Computed values

Compound & Space group & Functional & Mean atomic volume [A^3/atom] & expt. \\
\hline
Co$_6$CuAg & Pmm2 & r²SCAN & 11.7 & - \\
Cu$_2$ZnSnSe$_4$ & C2 & MACE-MPA-0 (machine-learned potential) & 24.0 & Cu2ZnSnSe4 (I-42m): volume = 22.93 Å³/atom (diffraction) \\
BiSbSi$_3$S$_9$ & P6$_3$ & HSE06 & 27.2 & - \\
Cd$_5$Se$_4$Te & I-4 & r²SCAN & 30.0 & - \\
V$_2$Sn$_3$Te$_{10}$ & C2/m & PBEsol & 28.2 & - \\
Ag$_2$Te$_2$Se & C2/m & r²SCAN & 26.3 & - \\
TaNiAl$_6$ & C2 & EAM (force field) & 16.0 & - \\
Ba2La2CoTe2O12 & R-3 & r²SCAN & 13.8 & - \\
Na5Li3 & Im-3m & AM05 & 30.5 & - \\
Co$_4$Ni$_3$Pt$_2$Cu & Cm & PBEsol & 11.6 & - \\
HfZr2Fe9 & R-3m & r²SCAN & 14.2 & - \\
ZnLuGaSeTe$_3$ & P1 & GAM & 35.4 & - \\
TiAu2Al & Fm-3m & PBEsol & 16.2 & - \\
Co5NiB2 & C2 & r²SCAN & 9.2 & - \\
Zr$_4$Co & Ibam & r²SCAN & 20.6 & - \\
CaAgGe2 & Pnma & MACE-MPA-0 (machine-learned potential) & 21.9 & - \\